Simulation summary

Ag1 Au1 Cd4 Zr2 in Amm2, #38 by MACE-MPA-0 (machine-learned potential) => bulk modulus K 80 GPa
AgSbTe2 in Cmmm, on the lattice of AuSbTe2 by PET-MAD-S 1.6 (machine-learned potential) => bulk modulus K 59 GPa; vs experimental value: AgSbTe2 (rocksalt (B1), disordered Ag/Sb, Fm-3m): bulk modulus = 45 GPa (powder, 300 K, high-pressure X-ray diffraction)
Pb5 S1 Se4 in I4/m, #87 by PET-OMat-S (machine-learned potential) => bulk modulus K 45 GPa
Mg5 Sc1 Ti4 in P4/mmm, #123 by PET-OMat-S (machine-learned potential) => bulk modulus K 62 GPa
Ag1 Ca1 Pb2 in P4/nmm, #129 by PET-MAD-S 1.6 (machine-learned potential) => bulk modulus K 41 GPa
Au6 Pd1 Sn1 in I4/mmm, #139, on the lattice of PdAu6Ga by r²SCAN => bulk modulus K 184 GPa
S1 Se1 Sn1 in P6₃mc, #186 by r²SCAN+rVV10 => bulk modulus K 35 GPa
Al1 Co3 Mn2 in Cmmm, #65 by PET-OMat-S (machine-learned potential) => bulk modulus K 194 GPa
delafossite ScAgO₂ in R-3m, #166 by SevenNet-l3i5 (machine-learned potential) => bulk modulus K 124 GPa
La4Ir3Ge in Pmm2 by MACE-MPA-0 (machine-learned potential) => bulk modulus K 76 GPa
Sn3Ga in Pm-3m by GGA-PBEsol => bulk modulus K 55 GPa
Mg1 Mo1 N2 in P3m1, #156, P3m1 order with 25% unlike pairs by PET-OMAD-S (machine-learned potential) => bulk modulus K 228 GPa
BiSF in P63mc, on the lattice of BiSeF by r²SCAN+D3(BJ) => bulk modulus K 21 GPa
Al1 Cu2 Nb1 in P4/mmm, #123 by PET-OMat-S (machine-learned potential) => bulk modulus K 147 GPa
Ge3 Si1 Ta4 Zr4 in Pm, #6 by PET-OMAD-S (machine-learned potential) => bulk modulus K 149 GPa
Cd1 Hg7 S6 Se2 in P3m1, #156 by Stillinger-Weber (force field) => bulk modulus K 63 GPa
Hg2 Se2 Te1 Zn1 in I-4m2, #119 by GGA-PBEsol => bulk modulus K 52 GPa
Mn1 S1 in P6₃/mmc, #194 by CHGNet 0.3.0 (machine-learned potential) (remark: not the ground state; doubtful: it relaxed to a cell whose proportions differ from the given one's by over 8%) => bulk modulus K 151 GPa; vs experimental value: Mn1 S1 (alabandite, Fm-3m): bulk modulus = 72 GPa (powder, isothermal, static compression)
Pb4SSe2Te in P4/mmm by SG4 => bulk modulus K 52 GPa
NaCl-type GaP by GGA-PBEsol => bulk modulus K 101 GPa; vs experimental value: GaP (F-43m): bulk modulus = 88.7 GPa
Co1 O2 Sr2 Te2 Zn1 in P3m1, #156 by MACE-MPA-0 (machine-learned potential) => bulk modulus K 47 GPa
Al3 Ru1 Ti1 in P3m1, #156 by SevenNet-l3i5 (machine-learned potential) => bulk modulus K 126 GPa
Ga1 In1 Se2 Te2 Zn1 in C2, #5 by PET-OMat-S (machine-learned potential) => bulk modulus K 29 GPa
Al1 La1 Pt1 in C2/m, #12, on the lattice of LaNiAl by MACE-MPA-0 (machine-learned potential) => bulk modulus K 108 GPa
H6 K2 Si1 in Fm-3m, #225 by HSE => bulk modulus K 19 GPa
Mg1 Sb1 Se3 in R-3, #148 by SevenNet-0+D3(BJ) (machine-learned potential) => bulk modulus K 24 GPa
Ge1 Nb2 Si2 Ta1 Ti3 in Imm2, #44 by PET-OMAD-S (machine-learned potential) => bulk modulus K 164 GPa
Hf5 Ir1 in C2/m, #12, on the lattice of Ta5Ir by r²SCAN => bulk modulus K 223 GPa
Ca2 Pt1 Sn1 in Cmc2₁, #36 by MACE-MPA-0 (machine-learned potential) => bulk modulus K 51 GPa
Cd1 S1 Sb1 Tl1 in R3m, #160 by BLYP => bulk modulus K 34 GPa
Ac2 Fe1 Na1 S6 in Fm-3m, #225 by GGA-PBEsol => bulk modulus K 74 GPa
C4 Cr4 Lu1 in I4/m, #87 by SevenNet-0 (machine-learned potential) => bulk modulus K 166 GPa